Formula & Space group & Theory & Result & experiment \\
\hline
NbReO$_{6}$ & P2$_{1}$/m & HSE06 & calculated minimum direct energy gap 2.17 eV & - \\
Al$_{2}$GeTe & I$\bar{4}$2d & HSE06+D3 & calculated minimum direct energy gap 1.56 eV; calculated electronic band gap E$_{g}$ with SOC included 1.40 eV; ρ$_{calc}$ 4.10 g cm⁻³; decomposition energy ΔE$_{d}$ (compound minus competing phases) 25 meV atom⁻¹ & - \\
Ca$_{3}$GeO & Pnma & HSE06 & calculated minimum direct energy gap 0.68 eV & Ca3GeO (Imma): band gap = 0.8 eV (powder, diffuse reflectance) \\
diindium trisulfide & Cc & HSE06+D3 & calculated minimum direct energy gap 2.17 eV; ρ$_{calc}$ 4.33 g cm⁻³ & In2S3 (I41/amd): density = 4.63 g/cm³; In2S3 (β, I41/amd): smallest direct gap = 2.0 eV (300 K, optical) \\
HfZr$_{2}$O$_{6}$ & P4$_{2}$/mnm & HSE06 & calculated minimum direct energy gap 5.43 eV; ρ$_{calc}$ 6.64 g cm⁻³; decomposition energy ΔE$_{d}$ (compound minus competing phases) 45 meV atom⁻¹ & - \\
nitrate of soda & P2$_{1}$/m & r2SCAN+rVV10 & calculated minimum direct energy gap 3.31 eV & - \\
Ag2ZrO3 & C2/m & HSE06 & calculated minimum direct energy gap 2.84 eV; calculated electronic band gap E$_{g}$ with SOC included 2.76 eV & - \\
BaLu$_{2}$O$_{4}$ & Cmcm & HSE06 & calculated minimum direct energy gap 4.43 eV; calculated electronic band gap E$_{g}$ with SOC included 4.36 eV & - \\
Ba5Bi2Te2 & R3 & HSE06 & calculated minimum direct energy gap 1.60 eV; calculated electronic band gap E$_{g}$ with SOC included 1.13 eV & - \\
Si$_{4}$Se & Cmcm & r2SCAN+rVV10 & calculated minimum direct energy gap 0.13 eV & - \\
MgBeSn$_{2}$P$_{4}$ & I$\bar{4}$ & HSE06 & calculated minimum direct energy gap 1.96 eV; calculated electronic band gap E$_{g}$ with SOC included 1.86 eV; ρ$_{calc}$ 3.69 g cm⁻³; decomposition energy ΔE$_{d}$ (compound minus competing phases) 36 meV atom⁻¹ & - \\
Ag$_{2}$CuAsS$_{4}$ & I$\bar{4}$ & HSE06 & calculated minimum direct energy gap 1.34 eV; calculated electronic band gap E$_{g}$ with SOC included 1.33 eV & - \\
RaBaCuScO3Te & P4mm & HSE06 & calculated minimum direct energy gap 2.09 eV; calculated electronic band gap E$_{g}$ with SOC included 1.74 eV & - \\
Cs4AgAlGe2Se8 & C2 & HSE06+D3 & calculated minimum direct energy gap 2.44 eV; calculated electronic band gap E$_{g}$ with SOC included 2.35 eV; ρ$_{calc}$ 5.03 g cm⁻³; decomposition energy ΔE$_{d}$ (compound minus competing phases) 38 meV atom⁻¹ & - \\
ordered Hf$_{0.25}$Zr$_{0.75}$O$_{2}$ & P$\bar{4}$m2 & HSE06 & calculated minimum direct energy gap 5.60 eV & - \\
Na$_{3}$WO$_{5}$ & P2$_{1}$/c & r2SCAN+U & calculated minimum direct energy gap 1.87 eV & - \\
Al$_{2}$VS$_{4}$ & P$\bar{3}$m1 & HSE06 & calculated minimum direct energy gap 1.97 eV & - \\
ordered Hg$_{0.5}$Zn$_{0.5}$O & R$\bar{3}$m & r2SCAN & calculated minimum direct energy gap 1.11 eV; calculated electronic band gap E$_{g}$ with SOC included 1.12 eV & - \\
RuW$_{2}$Se$_{4}$ & P$\bar{1}$ & HSE06 & calculated minimum direct energy gap 1.05 eV & - \\
CaSi$_{4}$O$_{9}$ & P2$_{1}$ & HSE06 & calculated minimum direct energy gap 6.73 eV & - \\
Cs$_{3}$BSe$_{3}$ & R$\bar{3}$c & HSE06 & calculated minimum direct energy gap 2.92 eV; calculated electronic band gap E$_{g}$ with SOC included 2.89 eV & - \\
Sc$_{4}$Cr$_{5}$MoO$_{24}$ & P2$_{1}$2$_{1}$2 & HSE06 & calculated minimum direct energy gap 3.91 eV; calculated electronic band gap E$_{g}$ with SOC included 3.83 eV & - \\
Lu$_{2}$MgHfTe$_{6}$ & P$\bar{3}$1m & HSE06 & calculated minimum direct energy gap 1.88 eV; calculated electronic band gap E$_{g}$ with SOC included 0.84 eV & - \\
Ti8Nb3SbO26 & P2/m & HSE06 & calculated minimum direct energy gap 3.81 eV & - \\